Simulation summary

Formula	Space group	Case	expt.	Theory	Remark	Result
Ag2InGaSeTe3	P1	-	-	MACE-MPA-0 (machine-learned potential)	without LO-TO splitting	top optical phonon 197 cm⁻¹
Ge2GaSbSe5	R3m	-	-	rVV10	-	density of states within about 0.2 eV of the Fermi level 0.254 states/eV per atom
CsErS2	R-3m	+2.4% biaxial strain in the (0001) plane, other dimensions held	-	HSE06 hybrid DFT	doubtful: the run may have ended in a false, metastable or unconverged electronic or spin state	largest spin moment on one atom 2.910 μB
Ba2Ga2Al2Se5S3	P1	-	-	DFT (PBEsol)	-	mean electronic relative permittivity 5.578; long-wavelength refractive index (mean over directions) 2.362
Dion–Jacobson layered perovskite CsSr2Nb3O10	-	-	-	SevenNet-l3i5 (machine-learned potential)	-	energy of formation -2.73 eV per atom
Ti2TaCu3	P2/m	lattice fixed to that of Ti2TaAl3	-	HSE12+SOC	-	calculated band gap 0.00 eV
La2LiZnSi2	P-6m2	-	-	DFT (PBEsol)	-	density of states within about 0.2 eV of the Fermi level 0.541 states/eV per atom; shear modulus (Hill average) 44.97 GPa; Young's modulus (Hill average) 111.0 GPa; elastic constant C11 146.1 GPa; elastic constant C12 28.94 GPa; elastic constant C13 52.02 GPa
Hf2Zr3NbN6	P-62m	-	-	DFT (PBEsol)	-	bulk modulus 280 GPa
Ni2AgAl3	P4/mmm	-	-	DFT (PBEsol)	-	volume 13.1 Å³ per atom
ZnInGaZrN4	Pm	-	-	HSE06 hybrid DFT	-	volume 13.6 Å³ per atom
Ge5C3	Cm	+2% equibiaxial strain in (001), other strain components zero	-	PET-OMat-S (machine-learned potential)	-	energy relative to the unstrained cell 8.984 meV/atom; mean in-plane stress, positive in tension 4.688 GPa
CdPdAu6	I4/mmm	under 6 GPa	-	MS-B86bl	-	density of states within about 0.2 eV of the Fermi level 0.301 states/eV per atom
Al5P2As2Sb	Imm2	-	-	mTASK	-	mean electron mass 0.32 electron masses
BeCdSnSiP4	I-4	-	-	DFT-LDA	-	calculated band gap 0.71 eV
KRb3AuICl2	Pm	-	-	r2SCAN meta-GGA	-	energy of formation -1.62 eV per atom
Co4Al3Ge	Pmmm	-	-	DFT (PBEsol)	-	density of states within about 0.4 eV of the Fermi level 0.532 states/eV per atom; spin polarisation near the Fermi level 24.81 %; shear modulus (Hill average) 90.91 GPa; Young's modulus (Hill average) 235.9 GPa; largest spin moment on one atom 0.439 μB; Poisson's ratio (Hill average) 0.298
NaBaHgSb	F-43m	-	-	PET-OMAD-S (machine-learned potential)	without LO-TO splitting	top optical phonon 124 cm⁻¹
Zr3Nb3C4	C2	-	-	r2SCAN+D3(BJ)-ATM	-	density of states within about 0.2 eV of the Fermi level 0.604 states/eV per atom
Na3VO4	I-42m	-	-	LDA+U	without LO-TO splitting	top optical phonon 839 cm⁻¹
KLi2Bi	Pmmn	-	-	PBEsol+D3(BJ)	-	energy of formation -0.51 eV per atom
InVO4	F-43m	-	InVO4 (Cmcm): highest zone-centre phonon 918 cm⁻¹ (Raman)	r2SCAN meta-GGA	without LO-TO splitting	top optical phonon 1002 cm⁻¹
ScSnIO6	P312	-	-	HISS	without LO-TO splitting	top optical phonon 747 cm⁻¹
Mg3ZnO4	C2/m	+1.6% biaxial strain in the (010) plane	-	DFT (PBEsol)	-	volume 9.7 Å³ per atom
Ba2BeAs2	Cmc21	-	-	DFT (PBEsol)	-	volume 29.4 Å³ per atom
Y2PdSn	Amm2	-	-	MACE-MPA-0 (machine-learned potential)	-	energy of formation -0.81 eV per atom
In4AlN3Sb2	Cm	-	-	GAM	-	density of states within about 0.4 eV of the Fermi level 0.222 states/eV per atom
ZnAl3	P-6m2	-	-	HSE06 hybrid DFT	-	volume 16.3 Å³ per atom
Pt2Si	Fm-3m	-	Pt2Si (I4/mmm): volume 15.49 Å³/atom (diffraction)	DFT (PBEsol)	-	volume 15.2 Å³ per atom
MnOsSi4	P4/mmm	-	-	HSE06 hybrid DFT	-	volume 13.5 Å³ per atom
Ta2Pd	Fmmm	-	-	DFT-LDA	-	density of states within about 0.2 eV of the Fermi level 0.711 states/eV per atom; mean Fermi velocity 4.899 10⁵ m/s
NaYAs2O7	C2	-	-	r2SCAN+D3(BJ)	doubtful: it includes the strain energy of another functional's geometry	energy of formation -2.18 eV per atom
MgLu2O4	Imma	-	-	DFT (PBEsol)	-	shear modulus (Hill average) 52.14 GPa; Young's modulus (Hill average) 139.4 GPa; Poisson's ratio (Hill average) 0.337; longitudinal speed of sound in a polycrystal 5.173 km/s; transverse speed of sound in a polycrystal 2.566 km/s